## bcc Fe, uniaxially strained by +1.5% along [110]
DFT-PBEsol results
V/N: 11 Å^3/atom
expt.: unstrained Fe (Im-3m): volume = 11.84 Å³/atom (diffraction)

## NbZr₃O₈ [#115], P = 3 GPa
DFT-PBEsol results
V/N: 11 Å^3/atom